{"formula": "Rh2CoSn", "sg": "I4/mmm", "xc": "DFT (r2SCAN)", "volume [Å³/atom]": 14.7}
{"formula": "KLiPbCl6", "sg": "R3", "xc": "r2SCAN+rVV10", "magnetic moment [μB/atom]": 0.00}
{"formula": "tetragonal CrMoN₃", "sg": "P4/nmm", "xc": "DFT (r2SCAN)", "volume [Å³/atom]": 11.3}
{"formula": "tetragonal Ba₃MnNbO₇", "sg": "I4mm", "xc": "r2SCAN+U", "density [g/cm³]": 6.26, "energy above competing phases [meV/atom]": 34, "states at Fermi level [per eV per atom]": 0.11}
{"formula": "rhombohedral Rb₄Ti₄Si₃O₁₆", "sg": "R3m", "xc": "DFT (r2SCAN)", "calculated band gap [eV]": 3.73}
{"formula": "monoclinic CuBe₂F₆", "sg": "C2/m", "xc": "DFT (r2SCAN)", "calculated least direct gap [eV]": 1.92}
{"formula": "CaBe5N4", "sg": "I-4", "xc": "DFT (PBE)", "density [g/cm³]": 3.01, "energy above competing phases [meV/atom]": 102, "cohesive energy [eV/atom]": 5.14}
{"formula": "monoclinic NaTlCr₂O₄", "sg": "C2/m", "xc": "DFT (PBE)", "largest atomic moment [μB]": 2.38, "magnetisation [T]": 0.00, "lead of parallel spins over the best other order [meV per magnetic atom]": -19}
{"formula": "La2MnPdO6", "sg": "P21/c", "xc": "r2SCAN+U", "calculated band gap [eV]": 0.66}
{"formula": "monoclinic NdMnReO₆", "sg": "Pc", "xc": "r2SCAN+U", "remark": "4f moments left out", "magnetic moment [μB/atom]": 0.00}
{"formula": "ScIrF6", "sg": "Fm-3m", "xc": "DFT (r2SCAN)", "formation energy [eV/atom]": -2.85}
{"formula": "Li4YNiSi3", "sg": "P4/nmm", "xc": "DFT (PBE)", "magnetic moment [μB/atom]": 0.00}
{"formula": "Sr2Pt2In", "sg": "Cmmm", "xc": "DFT (r2SCAN)", "volume [Å³/atom]": 26.6, "experiment": "Sr2Pt2In (C2/c): volume 24.86 Å³/atom (diffraction)"}
{"formula": "vacancy-ordered double perovskite Cs₂SnBr₆", "sg": "Fm-3m", "xc": "DD-RSH-CAM with spin-orbit coupling", "calculated band gap [eV]": 3.69}
{"formula": "orthorhombic NaLiCoF₄", "sg": "Cmcm", "xc": "DFT (PBE)", "volume [Å³/atom]": 12.3}
{"formula": "monoclinic CmBO₃", "sg": "P2₁/m", "xc": "hybrid DFT (HSE06)", "calculated band gap [eV]": 5.60}